{"formula": "MnPd", "sg": "P4/mmm", "case": "+3% biaxial strain in the (001) plane, other dimensions held", "xc": "DFT-HSE06", "remark": "not the ground state", "calculated band-gap energy [eV]": 0.00}
{"formula": "1T-PtS2", "sg": "P-3m1", "xc": "BEEF-vdW", "remark": "doubtful: it relaxed to a cell whose proportions differ from the given one's by over 8%", "B_0 [GPa]": 31}
{"formula": "CoGaGe", "sg": "P4/nmm", "xc": "MACE-MPA-0 (machine-learned potential)", "remark": "without LO-TO splitting", "maximum zone-center phonon frequency (no LO-TO splitting) [cm⁻¹]": 238}
{"formula": "MgLi₂SiS₄", "sg": "I4̄2m", "xc": "DFT-PBEsol", "Debye temperature derived from elastic moduli [K]": 371.7}
{"formula": "AgBi2S3F", "sg": "P21/m", "xc": "EV93", "remark": "doubtful", "reciprocal of the direction-averaged inverse hole effective mass [m₀]": 0.564}
{"formula": "Au₄AlGa₃O₈", "sg": "P1", "xc": "r2SCAN+rVV10", "calculated band-gap energy [eV]": 0.30}
{"formula": "MnFePtPd", "sg": "Imm2", "xc": "DFT-r2SCAN", "formation energy from the elements [eV/atom]": -0.32}
{"formula": "HfOS", "sg": "P2₁3", "case": "uniaxially strained by +3% along [001]", "xc": "DFT-PBEsol", "energy relative to the unstrained structure [meV/atom]": 6.207, "axial stress under uniaxial loading (tensile positive) [GPa]": 4.385}
{"formula": "InSc₃O₆", "sg": "Cm", "xc": "DFT-PBEsol", "atomic volume [Å3/atom]": 12.3}
{"formula": "Ba₅SrTi₄O₁₄", "sg": "Amm2", "xc": "r2SCAN-L", "calculated band-gap energy [eV]": 2.02}
{"formula": "In₄AlN₄Sb", "sg": "R3m", "case": "biaxial ε_∥ = -1%, (0001) plane", "xc": "PET-MAD-S 1.6 (machine-learned potential)", "energy relative to the unstrained structure [meV/atom]": 2.714, "mean biaxial stress (tension positive) [GPa]": -2.436}
{"formula": "Li₂HgSiS₃Se", "sg": "Cm", "case": "Cm ordered phase, 50% dissimilar pairs", "xc": "DFT-HSE06", "mass density [g/cc]": 3.982, "mean nearest-neighbour (NN) spacing [Å]": 2.272, "unit cell dimension a [Å]": 10.67, "cell parameter along the b axis [Å]": 8.082, "c-axis length [Å]": 8.078, "β (conventional cell) [degrees]": 90.68}
{"formula": "CrZn", "sg": "P4/nmm", "xc": "DFT-r2SCAN", "atomic volume [Å3/atom]": 12.7}
{"formula": "Ga₄S₂Se₃Te", "sg": "Pm", "xc": "rev-vdW-DF2", "formation energy from the elements [eV/atom]": -0.47}
{"formula": "ZrTi2MoN4", "sg": "R3m", "case": "-1% biaxial strain in the (0001) plane", "xc": "DFT-r2SCAN", "strain component in the direction normal to (0001) [%]": 0.968}
{"formula": "VMo₈", "sg": "I4/mmm", "xc": "PET-OMAD-S (machine-learned potential)", "atomic volume [Å3/atom]": 15.1}
{"formula": "Ag2HgSnSTe3", "sg": "Cm", "case": "-0.8% biaxial strain in the (010) plane", "xc": "PBEsol0", "remark": "doubtful", "calculated band-gap energy [eV]": 0.85}
{"formula": "Ba₃HfGeO₇", "sg": "I4mm", "xc": "MACE-MPA-0 (machine-learned potential)", "atomic volume [Å3/atom]": 15.3}
{"formula": "NbPt2S4Se2", "sg": "C2/m", "case": "at 3 GPa", "xc": "rev-vdW-DF2", "mean density of states in a window of roughly ±0.2 eV centred on E_F [states/eV per atom]": 0.508}
{"formula": "BaP₂O₄H₄", "sg": "Ccce", "case": "uniaxially strained by +0.5% along [001]", "experimental value": "unstrained BaP2O4H4 (Ccce): volume = 13.64 Å³/atom (296 K, diffraction)", "xc": "BLYP+D3(BJ)", "remark": "doubtful: it relaxed to a cell whose proportions differ from the given one's by over 8%", "atomic volume [Å3/atom]": 12.3}
{"formula": "Ba₃FeTa₂O₉", "sg": "P3̄m1", "case": "biaxial ε_∥ = +3%, (0001) plane", "xc": "r2SCAN+rVV10", "remark": "doubtful: the cells may be in different spin or electronic states, so their differences needn't come from the stated change", "calculated band-gap energy [eV]": 0.21}
{"formula": "CrRu₂MgZn", "sg": "Pmmn", "xc": "DFT-HSE06", "atomic volume [Å3/atom]": 14.0}
{"formula": "Ca₂BiInS₅", "sg": "Cmc2₁", "xc": "DFT-PBEsol", "reciprocal of the direction-averaged inverse hole effective mass [m₀]": 0.616}
{"formula": "In₄Ga₂P₅As", "sg": "P3m1", "xc": "evGW0@r2SCAN", "calculated minimum direct band gap [eV]": 1.002}
{"formula": "YScTaNbO₈", "sg": "P2", "case": "uniaxially strained by +3% along [100]", "xc": "DFT-r2SCAN", "unit cell dimension a [Å]": 5.135, "cell parameter along the b axis [Å]": 5.552, "c-axis length [Å]": 5.133, "mass density [g/cc]": 6.093, "mean nearest-neighbour (NN) spacing [Å]": 1.965, "minimum first-shell distance around Y [Å]": 2.217}
{"formula": "Cs₂RbIrO₆", "sg": "Fm3̄m", "xc": "DFT-PBEsol", "calculated minimum direct band gap [eV]": 0.519}
{"formula": "NaAlSi", "sg": "P4/nmm", "xc": "DFT-PBEsol", "remark": "without LO-TO splitting", "maximum zone-center phonon frequency (no LO-TO splitting) [cm⁻¹]": 400}
{"formula": "Ir₃Au", "sg": "I4/mmm", "xc": "MACE-MPA-0 (machine-learned potential)", "remark": "without LO-TO splitting", "maximum zone-center phonon frequency (no LO-TO splitting) [cm⁻¹]": 154}
{"formula": "PtFe₁₅", "sg": "Pm3̄m", "case": "uniaxial ε_[001] = +1%, ε_⊥ = 0", "xc": "DFT-r2SCAN", "mean density of states in a window of roughly ±0.4 eV centred on E_F [states/eV per atom]": 0.612, "spin polarisation in the vicinity of the Fermi level [%]": -46.47, "maximum local spin moment [μ_B]": 2.718}
{"formula": "delafossite CuInO2", "sg": "R-3m", "xc": "r2SCAN+D3(BJ)+SOC", "remark": "doubtful", "reciprocal of the direction-averaged inverse hole effective mass [m₀]": 3.366}
{"formula": "ZnCdP₈", "sg": "P1̄", "xc": "DFT-PBEsol", "mass density [g/cc]": 3.734, "mean nearest-neighbour (NN) spacing [Å]": 2.254, "unit cell dimension a [Å]": 5.053, "cell parameter along the b axis [Å]": 5.087, "c-axis length [Å]": 7.473, "first-shell ⟨d⟩ at the P site [Å]": 2.313}
{"formula": "Co3Ir", "sg": "P3m1", "xc": "DFT-PBEsol", "net magnetization [Bohr magnetons per atom]": 1.24}